GdCuO3 (space group R-3c) / WC / calculated band gap: 0.00 eV
Ca2ScBiSn2O9 (space group Cmmm) / MS2 (remark: doubtful) / hole mass (harmonic mean over directions): 1.306 m_e
Al5N2P2Sb (space group I-4m2) / r²SCAN / volume: 16.9 Å³ per atom
Hf7Ga2O6 (space group C2/m) / HSE / calculated band gap: 0.00 eV
Li4HF3 (space group Pm-3m) / HSE / energy of formation: -2.41 eV per atom
TlSe-type InGaSe2, relaxed from I4/mcm / WC / volume: 25.3 Å³ per atom
Cd5OTe4 (space group I-4m2) / PET-OMat-S (machine-learned potential) / volume: 31.2 Å³ per atom
PdNb2S6 (space group C2/m), -1% [010] uniaxial strain / r2SCAN+D3(BJ) / density of states within about 0.2 eV of the Fermi level: 0.157 states/eV per atom / energy relative to the unstrained cell: 1.047 meV/atom / uniaxial stress, positive in tension: -1.711 GPa
NpOs2Si2 (space group I4/mmm) / r2SCAN+SOC / net moment: 0.64 μB per atom
CoPd4Ni2Au (space group P4mm) / MACE-MPA-0 (machine-learned potential) / volume: 14.2 Å³ per atom
TiW (space group P4/mmm) / EAM (force field) / energy relative to the Fd-3m order: 65.41 meV/atom
Ta4Sb2AsP (space group P-3m1) / WC / density of states within about 0.2 eV of the Fermi level: 0.558 states/eV per atom
TiTaW4 (space group F-43m) / r²SCAN / energy of formation: 0.03 eV per atom
Ag2CuF4 (space group Cmce), +1% biaxial strain in the (001) plane / r²SCAN / net moment: 0.14 μB per atom
BaCa2Sc4O9 (space group R-3m) / r²SCAN / volume: 13.9 Å³ per atom
SrC6 (space group Pm-3m) / GGA-PBEsol / volume: 9.1 Å³ per atom
VMo3S7Se (space group P3m1), on the lattice of TaMo3S7Se / r2SCAN+D3(BJ) / mean distance to the nearest neighbour: 2.410 Å / mean distance from the V site to its 6 nearest neighbours: 2.369 Å
Ga3B3As4P2 (space group P3m1) / r²SCAN / hole mass (harmonic mean over directions): 0.208 m_e
CoPd (space group R-3m), under an applied pressure of 10 GPa / r2SCAN-L / net moment: 1.06 μB per atom [expt.: CoPd (Fm-3m) at ambient pressure: saturation moment per atom = 1.16 μB (extrapolated to 0 K and infinite field, magnetic induction)]
Ta2WN3 (space group P3), -4.5% biaxial strain in the (0001) plane / PET-OMAD-S (machine-learned potential) / energy relative to the unstrained cell: 98.48 meV/atom / mean in-plane stress, positive in tension: -33.97 GPa
Sr3PbCu2O6 (space group P-1), P-1 ordering, 44% unlike pairs / GGA-PBEsol / bulk modulus: 107 GPa
Cu2CdSnSeS3 (space group P1) / r²SCAN / volume: 22.0 Å³ per atom
YNbO4 (space group P-4m2) / PET-OMat-S (machine-learned potential) (remark: without LO-TO splitting) / top optical phonon: 627 cm⁻¹ [expt.: YNbO4 (M fergusonite (monoclinic), C2/c): highest zone-centre phonon = 832 cm⁻¹ (Raman-active modes only, Raman spectroscopy)]
Al3NbO7 (space group Pnma) / MACE-MPA-0 (machine-learned potential) / lowest optical phonon at the zone centre (negative if imaginary): -48.66 cm⁻¹
Fe6Sc2N (space group P4/mmm) / PBEsol+DMFT / largest lasting moment of a d shell in the paramagnet: 1.513 μB / largest instantaneous moment of a d shell: 2.163 μB
C4H10F4SiS2 (space group P21/c) / HSE06+D3 / calculated band gap: 6.68 eV
CsH (space group Fm-3m), with the lattice vectors of RbH / HSE06@PBE / calculated smallest direct gap: 2.906 eV
Sr2Sn2Bi (space group Cmmm) / MACE-MPA-0 (machine-learned potential) (remark: without LO-TO splitting) / top optical phonon: 152 cm⁻¹
K2LiGaF6 (space group Fm-3m), under an applied pressure of 2.5 GPa / GGA-PBEsol (remark: doubtful) / hole mass (harmonic mean over directions): 2.514 m_e
PbNiO3 (space group Pm-3m) / GGA-PBEsol / volume: 10.7 Å³ per atom
C12H12S4 (space group P21/c), at 4 GPa / MACE-MPA-0+D3(BJ) (machine-learned potential) / volume: 9.0 Å³ per atom [expt.: C12H12S4 (P21/c) at ambient pressure: volume = 10.66 Å³/atom (296 K, diffraction)]
Be2Zn3SSe4 (space group I-4m2) / GGA-PBEsol / calculated band gap: 1.89 eV